First-principles data

crystal	space group	system	functional	remark	result	expt.
HoIn$_2$O$_4$Cl	P4/mmm	-	HSE06	doubtful	computed VBM–CBM gap 1.5 eV	-
Ti$_2$PtS$_4$Se$_2$	Cm	-	r2SCAN+D3(BJ)	-	E$_f$ -1.1 eV/atom	-
Ba$_2$IrRhNb$_2$F$_2$	P$\bar{4}$m2	-	PET-MAD-S 1.6 (machine-learned potential)	without LO-TO splitting	highest optical phonon frequency at Γ 210 cm⁻¹	-
BaLaFeSbO$_6$	Cm	-	PBEsol	-	maximum spin magnetic moment on a single atom 3.548 Bohr magnetons	-
C$_3$H$_5$N$_9$	P$\bar{1}$	biaxial ε$_∥$ = +2%, (001) plane	HISS	-	computed VBM–CBM gap 5.2 eV	-
KSeO$_4$	P$\bar{1}$	uniaxially strained by +1.5% along [100]	HSE06	-	maximum distance from O to its first-shell neighbors 1.615 Å; average Poisson strain -0.479 %	-
MnIr$_4$Ge$_6$	I$\bar{4}$2m	-	r2SCAN	not the ground state	density of states within about 0.4 eV of the Fermi energy 0.189 states/eV per atom; spin polarisation in the vicinity of the Fermi level -8.41 %; Hill-averaged shear modulus G$_H$ 75.42 GPa; VRH Young's modulus 196.9 GPa; single-crystal elastic constant C11 288.8 GPa; single-crystal elastic constant C12 107.9 GPa	-
PdNi2BiIn6	Pm	-	PBEsol	-	mean atomic volume 21 Å³/atom	-
In$_2$AsBi	I$\bar{4}$2d	-	SevenNet-0 (machine-learned potential)	without LO-TO splitting	highest optical phonon frequency at Γ 189 cm⁻¹	-
SrNiO$_3$	P6$_3$mc	-	PBEsol	-	computed minimum direct band gap 1.307 eV	-
monoclinic AlNbO4	C2/m	-	DD-PBE0	-	computed minimum direct band gap 6.311 eV	-
alpha-Si$_3$N$_4$	-	under +1.8% shear between [0001] and [11$\bar{2}$0]	r2SCAN	-	strain energy 1.458 meV/atom; shearing stress 2.484 GPa	-
ordered PbS$_{0.25}$Te$_{0.75}$	R$\bar{3}$m	biaxial ε$_∥$ = +3%, (0001) plane	HSE06	-	computed VBM–CBM gap 0.7 eV	-
Ba$_2$Cu$_2$Cd$_2$Te$_5$	P1	at a pressure of 0.5 GPa	PBEsol	-	computed minimum direct band gap 0.909 eV	-
PtNi$_2$Ga	I$\bar{4}$m2	-	RPA@r2SCAN	-	E$_f$ -0.4 eV/atom	-
Ga2Al2P3Sb	Cm	-	HSE06	-	E$_f$ -0.5 eV/atom	-
WP	P63/mmc	-	LDA	-	density of states within about 0.2 eV of the Fermi energy 0.952 states/eV per atom; average electron speed at the Fermi level 4.085 10⁵ m/s	-
BaCaPb4	Pnma	+4.5% biaxial strain in the (010) plane	PBEsol	-	density of states within about 0.4 eV of the Fermi energy 0.560 states/eV per atom; strain energy 23.12 meV/atom; half-trace of the in-plane stress tensor (compression negative) 2.169 GPa	-
AgCu7	P-6m2	at 12 GPa	r2SCAN	-	density of states within about 0.2 eV of the Fermi energy 0.292 states/eV per atom	-
InB$_6$As$_7$	R3	-	evGW@r2SCAN	-	computed VBM–CBM gap 1.9 eV	-
Be$_4$HgTe$_5$	I$\bar{4}$m2	-	PBEsol	-	mean atomic volume 24 Å³/atom	-
KCdN3O6	R3	-	SevenNet-l3i5 (machine-learned potential)	-	Hill-averaged shear modulus G$_H$ 8.76 GPa; VRH Young's modulus 23.69 GPa; single-crystal elastic constant C11 36.66 GPa; single-crystal elastic constant C12 18.81 GPa; single-crystal elastic constant C13 24.21 GPa; single-crystal elastic constant C33 33.73 GPa	-
NiAg$_2$CuO$_4$	P2/m	biaxial ε$_∥$ = +1%, (001) plane	PBEsol	doubtful	strain energy 1.346 meV/atom; half-trace of the in-plane stress tensor (compression negative) 2.227 GPa	-
HgS	P3m1	-	Stillinger-Weber (force field)	-	mean atomic volume 25 Å³/atom	HgS (F-43m): volume = 25.05 Å³/atom (diffraction)